formula	space group	system	measured	theory	remark	result
Ba5Sr3Au4	Cm, #8	-	-	r²SCAN	doubtful	mixing energy relative to Ba2Au and Sr2Au in the P-3m1 structure 3.555 meV atom⁻¹
Mn2FeCo	Pmm2, #25	at a pressure of 4 GPa	-	GGA-PBEsol	-	atomic volume 9.9 Å^3/atom
GaN (gallium mononitride)	R3m, #160	with the lattice vectors of AlN	unstrained GaN (2H, P63mc): band gap = 3.4 eV	HSE	-	calculated lowest direct bandgap 3.767 eV
ScNbMoGa	P4mm	-0.5% biaxial strain in the (110) plane	-	r²SCAN	without LO-TO splitting	highest optical phonon frequency at Γ 274 cm^-1
NaInS2	P3m1	-	NaInS2 (R-3m): band gap = 2.3 eV	MGGAC	-	calculated E_gap 3.07 eV
TiTa2	I4/mmm, #139	with the lattice vectors of TiV2	-	r²SCAN	-	density of states within about 0.2 eV of the Fermi energy 1.460 states/eV per atom; mean Fermi velocity ⟨vF⟩ 4.329 10⁵ m/s; Drude ħω_p (rms average over x, y and z) 8.378 eV; ab-plane unscreened plasma frequency 8.819 eV; c-axis Drude plasma frequency 7.418 eV; (ρλ)_avg over directions 3.770 10⁻¹⁶ Ω m²
BaSm2O3	P-3m1	-	-	MACE-MPA-0 (machine-learned potential)	-	C44 56.05 GPa; Poisson's ratio (Hill) 0.284; isotropic aggregate VP 4.684 km s⁻¹; isotropic aggregate VS 2.571 km s⁻¹; Debye temperature ΘD from the average sound velocity 332.0 K
In2Al3As5	I-4m2, #119	at a pressure of 1 GPa	-	HSE	-	atomic volume 24.6 Å^3/atom
YSeF	P63mc	-	YSeF (Pnma): volume = 21.28 Å³/atom (diffraction)	GGA-PBEsol	-	atomic volume 20.4 Å^3/atom
GaSc2In2N5	C2/m, #12	-	-	GGA-PBEsol	-	VRH shear modulus G 116.8 GPa; isotropic Young's modulus in the Voigt–Reuss–Hill (VRH) scheme 292.5 GPa; Poisson's ratio (Hill) 0.252; isotropic aggregate VP 7.271 km s⁻¹; isotropic aggregate VS 4.186 km s⁻¹
Ti2CoAl3	R-3m	-	-	SevenNet-0 (machine-learned potential)	-	atomic volume 14.9 Å^3/atom
IrPtCu	P4/nmm	-	-	MACE-MPA-0 (machine-learned potential)	-	VRH shear modulus G 105.9 GPa; isotropic Young's modulus in the Voigt–Reuss–Hill (VRH) scheme 276.2 GPa; C11 442.3 GPa; C12 142.5 GPa; C13 179.8 GPa; C33 271.8 GPa
MgCuInTe3	Cm, #8	-	-	LDA	-	heat of formation -0.41 eV atom⁻¹
ScNi4In	Cmmm	-	-	HSE12s	-	atomic volume 14.2 Å^3/atom
Ba2SrS3	Immm, #71	-	-	r²SCAN	-	atomic volume 31.3 Å^3/atom
MgHfCu4Zn2	P4/mmm, #123	-	-	GGA-PBEsol	-	heat of formation -0.12 eV atom⁻¹